Simulation summary

PBE+U run on PbCoF4 [I4/mcm] finished: net magnetic moment μ = 0.50 Bohr magnetons per atom
PET-MAD-S 1.6 (machine-learned potential) run on tetragonal In4BaSi3 [P4/mmm] (remark: doubtful: it relaxed to a cell whose proportions differ from the given one's by over 8%) finished: lowest optical-branch frequency at the BZ center (negative for an imaginary mode) = -45.80 cm^-1
DFT (PBEsol) run on monoclinic Mn2LiNaO4 [P2], -2% uniaxial strain along [001] finished: net magnetic moment μ = 0.00 Bohr magnetons per atom
MACE-MPA-0 (machine-learned potential) run on MnBC [P-6m2] finished: bulk modulus B = 235 GPa
hybrid DFT (HSE06) run on marcasite-type RuSb2 [Pnnm] finished: computed band gap = 0.53 eV; vs expt.: band gap = 0.3 eV (powder, 300 K, thermal activation of conductivity)
DFT (PBE) run on Cr5Co10In4Bi [R-3m] finished: volume per atom = 13.6 Å^3/atom
DFT (PBEsol) run on Au2ZnO4 [I41/amd] (remark: without LO-TO splitting) finished: highest-frequency Γ mode without LO–TO splitting = 700 cm^-1
DFT (PBEsol) run on orthorhombic MoW2O9 [Cmmm], +2.4% uniaxial strain along [010], other dimensions held finished: energy difference ΔE with respect to the unstrained lattice = 9.292 meV per atom, longitudinal stress in uniaxial tension (+) or compression (−) = 8.530 GPa
DFT (PBE) run on Nd2CuO4 [I4/mmm] finished: volume per atom = 13.0 Å^3/atom; vs expt.: volume = 13.45 Å³/atom (20 K, diffraction)
DFT (PBE) run on hexagonal CuRb5Se3 [P-62m], +1% biaxial strain in the (11-20) plane (remark: doubtful) finished: orientationally averaged effective hole mass (harmonic average) = 2.788 m_0
DFT (PBEsol) run on trigonal NbGaRb4F12 [P-3m1] finished: E_form = -2.96 eV atom⁻¹
PW91 run on zircon-type ZrSiO4, +3% biaxial strain in the (100) plane finished: computed minimum direct band gap = 4.606 eV
DFT (PBE) run on monoclinic MgSnGe2N4 [Cm], -2.4% biaxial strain in the (001) plane finished: computed band gap = 0.50 eV
DFT (PBE) run on zinc-blende HgS (remark: doubtful: it includes the strain energy of another functional's geometry) finished: E_form = -0.18 eV atom⁻¹; vs expt.: formation enthalpy = -53.6 kJ/mol (metacinnabar, 298.15 K)
DFT (r2SCAN) run on Na9Ga4 [Cmcm], at 1 GPa finished: maximum distance from Na to its first-shell neighbors = 3.852 Å, relative volume change = -5.191 %
DFT (r2SCAN) run on YZrCl2, sheet, +2.4% biaxial strain in its plane (remark: without LO-TO splitting) finished: highest-frequency Γ mode without LO–TO splitting = 291 cm^-1
DFT (PBE) run on orthorhombic Al3InPSbAs2 [Amm2] finished: E_form = -0.30 eV atom⁻¹
DFT (PBEsol) run on rhombohedral Ti2CN [R-3m], at 7.5 GPa finished: relative volume change = -2.474 %
DFT (PBE) run on orthorhombic Ni2Fe [Fmmm] finished: net magnetic moment μ = 1.29 Bohr magnetons per atom; vs expt.: Ni2Fe (alloy, Fm-3m): saturation moment per atom = 1.444 μB (2 K, SQUID)
DFT (PBE) run on Ta4W4SiCN4 [C222], on the lattice of Ta4Nb4SiCN4 finished: electronic DOS in a window of about ±0.4 eV centered on the Fermi energy = 0.481 states/eV per atom
DFT (PBEsol) run on monoclinic Cd5MgSe5Te [Cm] finished: computed band gap = 0.56 eV
optB86b-vdW run on WS2 [P63/mmc], -2.4% biaxial strain in the (0001) plane (remark: without LO-TO splitting) finished: highest-frequency Γ mode without LO–TO splitting = 443 cm^-1; vs expt.: WS2 (P63/mmc): highest zone-centre phonon = 438 cm⁻¹ (at 300 K, by infrared reflectance, on a pressed pellet)
PBE+D3(BJ) run on trigonal InB5N6 [P3m1] finished: E_form = -0.55 eV atom⁻¹
PBE+D3 run on gamma-Si3N4 [Fd-3m] finished: volume per atom = 8.4 Å^3/atom; vs expt.: Si3N4 (P63/m): volume = 10.40 Å³/atom (295 K, diffraction)